{"formula": "Zr3N4", "sg": "Pnma", "xc": "HSE06", "calculated band gap [eV]": 2.0, "lab value": "band gap = 1.8 eV (optical absorption)"}
{"formula": "BSi2As", "sg": "I-42d", "case": "+1.5% biaxial strain in the (001) plane", "xc": "HSE06", "calculated band gap [eV]": 0.6}
{"formula": "trigonal Hf2TaS2Se4", "sg": "P3m1", "xc": "vdW-DF3-opt1", "calculated band gap [eV]": 0.0}
{"formula": "hexagonal Ga4ZnSr", "sg": "P6/mmm", "xc": "r2SCAN", "calculated band gap [eV]": 0.0}
{"formula": "InGa6P7", "sg": "Imm2", "case": "+0.8% biaxial strain in the (001) plane", "xc": "HSE06", "calculated band gap [eV]": 2.1}
{"formula": "monoclinic Mg2Sr3BaAs4", "sg": "Cm", "xc": "DD-r²SCANH", "calculated band gap [eV]": 2.1}
{"formula": "Ti5Ir", "sg": "Cmmm", "xc": "HISS", "calculated band gap [eV]": 0.0}
{"formula": "Ta2Ti2CN3", "sg": "P3m1", "case": "on the lattice of Ta2W2CN3", "xc": "HSE06", "calculated band gap [eV]": 0.0}
{"formula": "rhombohedral MoV2TaO6", "sg": "R3", "xc": "vdW-DF-cx", "remark": "doubtful: it relaxed to a cell whose proportions differ from the given one's by over 8%", "calculated band gap [eV]": 0.0}
{"formula": "monoclinic Na2K2SiCN4", "sg": "Cm", "xc": "DD-r²SCANH", "calculated band gap [eV]": 3.7}
{"formula": "MgCdTe2", "sg": "R3m", "case": "-2% uniaxial strain along [0001]", "xc": "HSE06", "calculated band gap [eV]": 2.1}
{"formula": "RbBrF2", "sg": "R-3m", "case": "-2.25% biaxial strain in the (0001) plane, other dimensions held", "xc": "HSE06", "calculated band gap [eV]": 4.6}
{"formula": "TaTiSn2C4", "sg": "P3m1", "xc": "r2SCAN", "calculated band gap [eV]": 0.0}
{"formula": "ZrAs", "sg": "R3m", "xc": "HSE03+SOC", "calculated band gap [eV]": 0.0, "lab value": "ZrAs (P63/mmc): band gap = 0 eV (metallic, no gap)"}
{"formula": "Rb2Ge2SbBi", "sg": "Cm", "xc": "r2SCAN", "calculated band gap [eV]": 0.2}
{"formula": "rock-salt GaN", "sg": "Fm-3m", "xc": "HISS", "calculated band gap [eV]": 2.7, "lab value": "GaN (P63mc): band gap = 3.44 eV (direct)"}
{"formula": "tetragonal ordered Ge0.25Si0.75", "sg": "P-4m2", "case": "biaxial ε∥ = -0.75%, (001) plane", "xc": "WC", "calculated band gap [eV]": 0.2}
{"formula": "SrBaNI", "sg": "P-3m1", "xc": "vdW-DF-cx", "calculated band gap [eV]": 1.1}
{"formula": "InGa2BAs4", "sg": "R3m", "case": "-2.4% biaxial strain in the (0001) plane", "xc": "PBEsol", "calculated band gap [eV]": 0.0}
{"formula": "MgCdHgZnO4", "sg": "Cm", "xc": "LDA", "calculated band gap [eV]": 0.0}
{"formula": "rutile SnO2", "sg": "P42/mnm", "case": "+1.5% biaxial strain in the (100) plane, other dimensions held", "xc": "GW (G₀W₀@PBEsol)", "calculated band gap [eV]": 2.1, "lab value": "unstrained SnO2 (rutile, P42/mnm): band gap = 3.7 eV (0 K)"}
{"formula": "hexagonal BaSi2", "sg": "P6_3/mmc", "case": "lattice parameters set to SrSi2 values", "xc": "PBEsol", "calculated band gap [eV]": 0.0, "lab value": "unstrained BaSi2 (phase not stated): band gap = 1.3 eV (indirect, approximate)"}
{"formula": "tetragonal Co2RuNb", "sg": "P4/mmm", "case": "[001]–[110] shear strain: +1.5%", "xc": "SCAN+rVV10", "calculated band gap [eV]": 0.0}
{"formula": "hexagonal LaFBr2", "sg": "P6_3/mmc", "xc": "DSH", "calculated band gap [eV]": 6.5}